First-principles data

| crystal | space group | case | theory | remark | result | expt. |
|---|---|---|---|---|---|---|
| Be3CdPo4 | I-42m | - | HSE06 hybrid DFT | - | computed least direct gap 1.61 eV; computed band gap with spin-orbit coupling 0.78 eV | - |
| Li2BaBi4O12 | C2/m | - | r2SCAN+rVV10 | - | density 7.01 g/cm³; cohesive energy 4.08 eV/atom | - |
| MgGe28MoTe6Se24 | P1 | - | r2SCAN meta-GGA | - | shear modulus 17 GPa; Young's modulus 41 GPa | - |
| Zr14N19 | C2/m | - | r2SCAN meta-GGA | - | bulk modulus 189 GPa | - |
| double perovskite Sr2NdTaO6 | - | (100) surface plane | r2SCAN meta-GGA | on (100), next to Nd, O and Sr | barrier to splitting adsorbed H2 in r2SCAN 0.06 eV; transition-state energy for splitting H2 in r2SCAN -0.08 eV | - |
| Ba5W4O15 | P6_3/mmc | (0001) surface plane | r2SCAN meta-GGA | - | adsorption energy of whole H2 in r2SCAN -0.07 eV | - |
| Na2Zr9C6O6 | C2/m | - | r2SCAN meta-GGA | - | volume 13.4 Å³/atom | - |
| vacancy-ordered double perovskite Rb2PtI6 | - | (111) surface plane, against: TiO2 | band alignment (HSE06, as a correction to r2SCAN+rVV10) | about 0.6 eV less on a face of like energy | barrier for electrons from rutile TiO2 by HSE06 at the most stable face -0.02 eV | - |
| CsCuHfSe3 | Cmcm | - | r2SCAN meta-GGA | - | density 6.33 g/cm³; energy above competing phases -19 meV/atom; cohesive energy 4.40 eV/atom | - |
| As2O5 | Pnma | - | HSE06 hybrid DFT | - | volume 11.5 Å³/atom | As2O5 (P212121): volume = 12.07 Å³/atom (diffraction) |
| ScRh3Ge2 | Imma | He interstitial (He_i) | DFT-LDA | - | binding energy of one added He atom -1.02 eV; volume that one added He atom takes up 2.1 Å³; change of the cell's net moment with one He atom added 0.00 μB | - |
| GdSeI | Pmmn | - | HSE06 hybrid DFT | - | computed least direct gap 3.11 eV | - |